At the DFT-r2SCAN level, InNiMgLi (#216) shows a volume per atom of 15.6 Å^3/atom.
At the r²SCAN+rVV10 level, CuYOSe (#166) shows a volume per atom of 16.5 Å^3/atom.
At the r²SCAN+rVV10 level, LaKSe2 (#166) shows a volume per atom of 31.8 Å^3/atom.
According to DFT-r2SCAN, Fe2Cs5P4 (#5) has a volume per atom of 34.8 Å^3/atom.
At the r²SCAN+rVV10 level, PdAg2F6 (#162) shows a volume per atom of 13.9 Å^3/atom.
At the DFT-r2SCAN level, InHgBa (#62) shows a volume per atom of 31.9 Å^3/atom.
According to DFT-PBE, TiBr3 (#2) has a volume per atom of 32.8 Å^3/atom. Experiment gives it a volume of 27.89 Å³/atom (diffraction).
According to DFT-r2SCAN, Al2MgSe4 (#166) has a volume per atom of 24.6 Å^3/atom.
According to r²SCAN+U+rVV10, W2HI2Br3 (#40) has a volume per atom of 31.5 Å^3/atom.
At the r²SCAN+U+rVV10 level, WMnCdBr7 (#20) shows a volume per atom of 29.3 Å^3/atom.
At the DFT-r2SCAN level, thortveitite-type Sc2Si2O7 shows a volume per atom of 11.5 Å^3/atom. When it is measured, the volume is 11.47 Å³/atom (diffraction).
According to DFT-r2SCAN, Na3As (#225) has a volume per atom of 22.1 Å^3/atom. In the lab, Na3As (P63/mmc) shows a volume of 25.17 Å³/atom (diffraction).
According to r²SCAN+rVV10, CaCdSb2 (Pnma) has a volume per atom of 27.2 Å^3/atom.
According to DFT-r2SCAN, Na2MnIrO6 (P21/c) has a volume per atom of 10.2 Å^3/atom.
According to DFT-PBE, AcP (#225) has a volume per atom of 31.2 Å^3/atom.
According to DFT-r2SCAN, Ir4Mn3 (#139) has a volume per atom of 13.7 Å^3/atom.